DFT results

compound  space group  system  theory  remark  result  expt.
fergusonite yttrium niobate  -  Nb-site Ga (GaNb), 1 in every 4 substituted  HSE  -  calculated widest gap in the density of states around E$_{F}$ 3.256 eV; calculated gap between the highest occupied and lowest unoccupied levels 1.957 eV; total spin magnetic moment of the cell 2 μ_B; max. atomic spin moment m$_{s}$ 0.777 μ_B  undoped YNbO4 (monoclinic fergusonite, C2/c): band gap 4.56 eV (powder, 300 K, diffuse reflectance)
ZnO  P3m1  -  r2SCAN+D3(BJ)-ATM  -  calculated widest gap in the density of states around E$_{F}$ 1.174 eV; calculated gap between the highest occupied and lowest unoccupied levels 1.174 eV  ZnO (phase not stated): band gap 3.37 eV (bulk literature value)
chromium silver oxide (Cr$_{3}$AgO$_{8}$)  P-1  neutral Cr-site vacancy (VCr) (6-fold site), calculated in a cell of 36 atoms  HSE  -  calculated widest gap in the density of states around E$_{F}$ 1.369 eV; calculated gap between the highest occupied and lowest unoccupied levels 0.799 eV; total spin magnetic moment of the cell 3 μ_B; max. atomic spin moment m$_{s}$ 2.410 μ_B  -
yttrium scandium indium nitride (YSc$_{3}$In$_{2}$N$_{6}$)  P-3m1  neutral In-site vacancy (VIn), calculated in a cell of 36 atoms  r²SCAN  doubtful: the moment doesn't fit the electron count, so bands are partly filled on this k-mesh  calculated widest gap in the density of states around E$_{F}$ 1.490 eV; calculated gap between the highest occupied and lowest unoccupied levels 0.000 eV  -
rhombohedral double perovskite Ba$_{2}$BiTaO$_{6}$  -  -  GGA-PBEsol  -  calculated widest gap in the density of states around E$_{F}$ 2.511 eV; calculated gap between the highest occupied and lowest unoccupied levels 2.511 eV  Ba2BiTaO6 (R-3): band gap 3.2 eV (film, 40 nm, optical absorption)
ordered Mg$_{0.25}$Cd$_{0.25}$Zn$_{0.5}$Te  Pm  Te-site As (AsTe) (next to 1 Cd, 2 Mg and 1 Zn), dopant: As, 6.25%  HSE  -  calculated widest gap in the density of states around E$_{F}$ 1.315 eV; max. atomic spin moment m$_{s}$ 0.315 μ_B  -
mercuric iodide  -  neutral I-site vacancy (VI) (site 1 of 3) in a sheet, calculated in a cell of 24 atoms  HSE  -  calculated widest gap in the density of states around E$_{F}$ 2.637 eV; calculated gap between the highest occupied and lowest unoccupied levels 0.000 eV  -
clausthalite (lead selenide)  -  -  TPSS  -  calculated widest gap in the density of states around E$_{F}$ 0.428 eV; calculated gap between the highest occupied and lowest unoccupied levels 0.428 eV  band gap 0.27 eV (cubic, 300 K)
CuRhF6  R-3  Bi substituting for Rh, 1 in 4  HSE  doubtful  calculated widest gap in the density of states around E$_{F}$ 1.552 eV  -
cesium potassium iridium fluoride (Cs$_{2}$KIrF$_{6}$)  Fm-3m  -  B1WC  -  calculated widest gap in the density of states around E$_{F}$ 4.311 eV; calculated gap between the highest occupied and lowest unoccupied levels 4.311 eV  -
lithium ruthenium fluoride (LiRuF$_{6}$)  P312  neutral Xe interstitial ($\mathrm{Xe_{i}}$), calculated in a cell of 24 atoms  HSE  doubtful  calculated widest gap in the density of states around E$_{F}$ 1.783 eV  -
β-NaFeO2-type magnesium silicon nitride  -  -  DD-RSH-CAM  -  calculated widest gap in the density of states around E$_{F}$ 6.529 eV; calculated gap between the highest occupied and lowest unoccupied levels 6.529 eV  band gap 5.6 eV (X-ray emission and absorption)
lithium ruthenium bismuth oxide (LiRuBi$_{2}$O$_{6}$)  P2$_{1}$/c  neutral Bi-on-Li antisite (BiLi), calculated in a cell of 40 atoms  HSE  not the ground state  calculated widest gap in the density of states around E$_{F}$ 0.820 eV; calculated gap between the highest occupied and lowest unoccupied levels 0.820 eV; total spin magnetic moment of the cell 10 μ_B; max. atomic spin moment m$_{s}$ 2.045 μ_B  -
Mg$_{2}$Zn$_{5}$S$_{6}$Se  R3m  -  vdW-DF2  -  calculated widest gap in the density of states around E$_{F}$ 1.658 eV; calculated gap between the highest occupied and lowest unoccupied levels 1.658 eV  -
3C-SiC  F-43m  -  LAK  -  calculated widest gap in the density of states around E$_{F}$ 2.183 eV; calculated gap between the highest occupied and lowest unoccupied levels 2.183 eV  band gap 2.4 eV (beta)
In$_{2}$Ga$_{4}$PAs$_{5}$  P3m1  neutral Ga-site vacancy (VGa) (site 4 of 4), calculated in a cell of 36 atoms  HSE  doubtful  calculated widest gap in the density of states around E$_{F}$ 0.569 eV  -